DFT results

| Crystal | Symmetry | Case | Theory | Remark | Result | experimental value |
|---|---|---|---|---|---|---|
| W3Mo5N8 | Cm | (001)-plane biaxial strain: +2% | DFT-PBE | - | density of states within about 0.4 eV of the Fermi level 0.377 states/eV per atom | - |
| Ta8CN7 | Pm | +1.5% uniaxial deformation along [100] | DFT-PBEsol | - | density of states within about 0.4 eV of the Fermi level 0.296 states/eV per atom; energy relative to the unstrained cell 2.164 meV/atom; uniaxial stress, positive in tension 3.610 GPa | - |
| Pt8Ge3Si5 | Pm | -1% biaxial strain in the (001) plane | rSCAN | - | density of states within about 0.4 eV of the Fermi level 0.257 states/eV per atom | - |
| HfCo6Ge3Si3 | P-6m2 | external pressure of 6 GPa | WC | - | density of states within about 0.4 eV of the Fermi level 0.623 states/eV per atom | - |
| NbW3S7Se | Cm | -1% uniaxial strain along [100] | PBE+D3(BJ) | - | density of states within about 0.4 eV of the Fermi level 0.234 states/eV per atom; energy relative to the unstrained cell 0.517 meV/atom; uniaxial stress, positive in tension -0.738 GPa | - |
| Hf4Ni7Ge6 | Im-3m | -0.8% uniaxial deformation along [001] | DFT-r2SCAN | - | density of states within about 0.4 eV of the Fermi level 0.721 states/eV per atom; energy relative to the unstrained cell 0.466 meV/atom; uniaxial stress, positive in tension -1.306 GPa | - |
| PbSi5Ge4C2 | Cm | (001) in-plane biaxial strain of +1.5%, no out-of-plane cell relaxation | DFT-PBEsol | - | density of states within about 0.4 eV of the Fermi level 0.136 states/eV per atom; energy relative to the unstrained cell 5.382 meV/atom; mean in-plane stress, positive in tension 3.063 GPa | - |
| MnFe7B4 | Amm2 | external pressure of 2.5 GPa | DFT-PBE | - | density of states within about 0.4 eV of the Fermi level 0.869 states/eV per atom; spin polarisation near the Fermi level -3.44 %; largest spin moment on one atom 1.823 μB | - |
| Nb7Co6 | R-3m | +2% biaxial strain in the (0001) plane, other dimensions held | DFT-PBEsol | - | density of states within about 0.4 eV of the Fermi level 1.101 states/eV per atom; energy relative to the unstrained cell 17.08 meV/atom; mean in-plane stress, positive in tension 9.584 GPa | - |
| Y2Bi2AsCl | P3m1 | - | LDA+SOC | - | density of states within about 0.4 eV of the Fermi level 0.725 states/eV per atom | - |
| Sc2AlGa3Sb6 | Cm | external pressure of 1.5 GPa | DFT-r2SCAN | - | density of states within about 0.4 eV of the Fermi level 0.414 states/eV per atom | - |
| Mn5Si3-type Ta5Si3 | - | (0001)-plane biaxial strain: +2% | r2SCAN+rVV10 | - | density of states within about 0.4 eV of the Fermi level 0.612 states/eV per atom | - |
| CdV2Se4 | Fd-3m | - | SCAN | - | density of states within about 0.4 eV of the Fermi level 0.698 states/eV per atom; spin polarisation near the Fermi level 97.64 %; largest spin moment on one atom 2.023 μB | - |
| HfPt3S7Se | P3m1 | external pressure of 4.5 GPa | r2SCAN+rVV10 | - | density of states within about 0.4 eV of the Fermi level 0.098 states/eV per atom | - |
| W2MoO9 | P4/mmm | external pressure of 2.5 GPa | DFT-PBE | - | density of states within about 0.4 eV of the Fermi level 0.100 states/eV per atom | - |
| Zr3Al3C5 | P6_3/mmc | -0.5% uniaxial deformation along [1-100] | DFT-PBE | - | density of states within about 0.4 eV of the Fermi level 0.094 states/eV per atom; energy relative to the unstrained cell 0.372 meV/atom; uniaxial stress, positive in tension -1.853 GPa | - |
| LaRu4P12 | Im-3 | -1.5% biaxial strain in the (001) plane | DFT-r2SCAN | - | density of states within about 0.4 eV of the Fermi level 0.156 states/eV per atom | - |
| Ni4B3 | C2/c | +2% biaxial strain in the (001) plane | DFT-r2SCAN | - | density of states within about 0.4 eV of the Fermi level 0.423 states/eV per atom; energy relative to the unstrained cell 9.252 meV/atom; mean in-plane stress, positive in tension 8.573 GPa | - |
| SnW3Se6Te2 | Pm | - | DFT-PBE | - | density of states within about 0.4 eV of the Fermi level 0.257 states/eV per atom | - |
| CrN | I4/mmm | (001)-plane biaxial strain: -1.5% | DFT (LDA) | - | density of states within about 0.4 eV of the Fermi level 0.789 states/eV per atom; largest spin moment on one atom 2.195 μB | unstrained CrN (orthorhombic antiferromagnetic, Pnma): ordered moment 2.36 μB (for Cr, neutron diffraction) |
| Li3Fe3TeO8 | R-3m | +1.6% uniaxial deformation along [0001] | r2SCAN+rVV10 | doubtful | density of states within about 0.4 eV of the Fermi level 0.235 states/eV per atom; spin polarisation near the Fermi level -99.98 % | - |
| As8Se9 | R-3m | in the As8Te9 lattice | PBE+D3(BJ) | doubtful | density of states within about 0.4 eV of the Fermi level 0.137 states/eV per atom | - |
| Ti3W3C2N4 | P3m1 | - | revPBE | doubtful | density of states within about 0.4 eV of the Fermi level 0.409 states/eV per atom | - |
| TeSeO6 | Pmma | - | DFT-PBEsol | doubtful | density of states within about 0.4 eV of the Fermi level 0.497 states/eV per atom | - |